| Compound | Space group | Case | Method | Remark | Result | experimental value |
|---|---|---|---|---|---|---|
| TaWMo2N4 | Pmm2, #25 | - | r2SCAN+D3(BJ)-ATM | - | formation energy from the elements -0.63 eV per atom | - |
| La2OS2 | P4/nmm | - | rVV10 | doubtful: the gap is so narrow that the bands may be crossed or inverted | calculated bandgap energy 0.07 eV | - |
| NbZr2S3Te3 | Cm, #8 | - | vdW-DF3-opt1 | - | formation energy from the elements -1.12 eV per atom | - |
| Ba2AgCuSb2 | P-6m2, #187 | - | HSE | - | mean atomic volume 30.8 A^3/atom | - |
| Sr3BeN2O | P4/mmm, #123 | - | HSE | - | calculated bandgap energy 1.96 eV | - |
| RbCaCl3 | Pm-3m | - | HSE | - | calculated direct gap Eg,dir 6.554 eV | - |
| anti-ThCr2Si2-type Gd2BiO2 | - | +0.5% [001] uniaxial strain | MACE-MPA-0 (machine-learned potential) | - | softest optical mode frequency at q = 0 (negative if unstable) 48.38 cm^-1 | - |
| BeO | P4_2/mnm, #136 | - | SOGGA | - | low-frequency dielectric constant 6.9 | BeO (P63mc): static permittivity 7.35 (293 K, dielectric measurement at 2 MHz) |
| ZnSiN2 | R-3m, #166 | - | LDA | - | mh* (harmonic average over directions) 0.668 mₑ | - |
| RhNiAs | F-43m, #216 | - | HSE | doubtful: it includes the strain energy of another functional's geometry | formation energy from the elements -0.46 eV per atom | - |
| TiIr | Cmmm | +1.5% biaxial strain in the (001) plane | r²SCAN | - | mean atomic volume 15.2 A^3/atom | unstrained TiIr (P4/mmm): volume 14.74 Å³/atom (diffraction) |
| orthorhombic tridymite (SiO2) | C2221 | +0.8% uniaxial strain along [100] | HSE06+BSE | - | electron–hole binding energy of the lowest direct excitonic state 1.341 eV; BSE refractive index at 589 nm 1.523 | unstrained SiO2 (quartz, P3121): refractive index 1.543 (single crystal, at 755 nm); unstrained SiO2 (α-quartz, P3121): exciton binding energy 0.6 eV (single crystal, approximate, absorption edge minus first exciton peak) |
| Hf2CrN3 | Immm | +0.75% biaxial strain in the (001) plane | HSE | - | total magnetic moment per atom 0.46 μ_B/atom | - |
| B19 TiPd | Pmma, #51 | +3.38% [001]/[100] shear strain | LDA | - | electronic DOS in a window of about ±0.2 eV centered on the Fermi energy 1.187 states/eV per atom; avg. Fermi velocity vF 2.910 10⁵ m/s | - |
| Na2In3Br4Cl | C2/m | - | mBEEF | doubtful: it includes the strain energy of another functional's geometry | mixing energy relative to Na2In3Br5 and Na2In3Cl5 in the C2/m structure 7.833 meV atom⁻¹ | - |
| Ti3TaO | Pm-3m, #221 | - | MACE-MPA-0 (machine-learned potential) | - | softest optical mode frequency at q = 0 (negative if unstable) -35.22 cm^-1 | - |
| Ti2CoPb | F-43m | on the lattice of Ti2CoAl | PBEsol+DMFT | - | maximum PM-phase persistent d-shell moment 1.189 Bohr magnetons; highest instantaneous on-site magnetic moment of the d electrons 1.963 Bohr magnetons | - |
| Sr2H2BrI | P4mm, #99 | - | r2SCAN+D3(BJ) | without LO-TO splitting | maximum zone-center phonon frequency (no LO-TO splitting) 930 cm^-1 | - |
| 2H-GaP | - | - | PET-OMAD-S (machine-learned potential) | - | energy relative to zinc blende 6.24 meV atom⁻¹ | - |
| Pb2MgS2Se | P-3m1, #164 | - | GGA-PBEsol | - | elastic tensor component C33 99.37 GPa; elastic tensor component C44 44.29 GPa; polycrystalline Poisson's ratio ν (Hill average) 0.288; polycrystalline P-wave velocity 3.908 km s⁻¹; transverse wave speed cT in a polycrystalline solid 2.132 km s⁻¹; Debye temperature ΘD from the average sound velocity 246.2 K | - |
| Mg3Hg5S6Se2 | P3m1, #156 | - | HSE | - | calculated bandgap energy 0.61 eV | - |
| ZnAl2Se3S | Cm, #8 | - | r2SCAN+D3(BJ) | - | mean electronic dielectric constant ε∞ 5.461; n∞ (orientational average) 2.337 | - |
| rhombohedral LaFeO3 | - | (0001) in-plane biaxial strain of -2.4% | PBEsol+SOC | - | electronic DOS in a window of about ±0.2 eV centered on the Fermi energy 0.608 states/eV per atom; largest on-site spin moment 2.862 Bohr magnetons; maximum absolute site-resolved orbital moment m_orb 0.068 Bohr magnetons | unstrained LaFeO3 (orthorhombic perovskite, Pnma): ordered moment 4.6 μB (for Fe) |
| GaAl2B2N5 | Imm2, #44 | - | GGA-PBEsol | - | CBM effective mass 0.42 mₑ | - |
| KTaO3 | Pm-3m | started as Pm-3m | GGA-PBEsol | - | softest optical mode frequency at q = 0 (negative if unstable) 49.66 cm^-1 | - |
| Hf2PdAl3 | R-3m, #166 | - | r²SCAN | - | formation energy from the elements -0.68 eV per atom | - |
| rutile SnO2 | P4_2/mnm, #136 | (100) in-plane biaxial strain of +1.5% | r²SCAN | without LO-TO splitting | maximum zone-center phonon frequency (no LO-TO splitting) 752 cm^-1 | unstrained SnO2 (rutile, P42/mnm): highest zone-centre phonon 779.5 cm⁻¹ (powder, 80 K, Raman spectroscopy) |
| BaGeSi | P-6m2, #187 | - | HSE | doubtful | avg. Fermi velocity vF 6.512 10⁵ m/s | - |
| Au4In7Sn | P-43m, #215 | - | GGA-PBEsol | - | softest optical mode frequency at q = 0 (negative if unstable) 53.11 cm^-1 | - |
| ScAlN2 | P3m1, #156 | (0001) in-plane biaxial strain of -1.6% | r²SCAN | - | perpendicular strain ε⊥ along the (0001) normal 1.603 % | - |
| ZrNbAl4 | P6/mmm, #191 | - | GGA-PBEsol | - | electronic DOS in a window of about ±0.4 eV centered on the Fermi energy 0.728 states/eV per atom; highest Gamma-point phonon wavenumber of the calculated cell 397.9 cm^-1 | - |
| HgZn3S2Se2 | Pm, #6 | +2% [100] uniaxial strain | HSE | - | mean atomic volume 23.2 A^3/atom | - |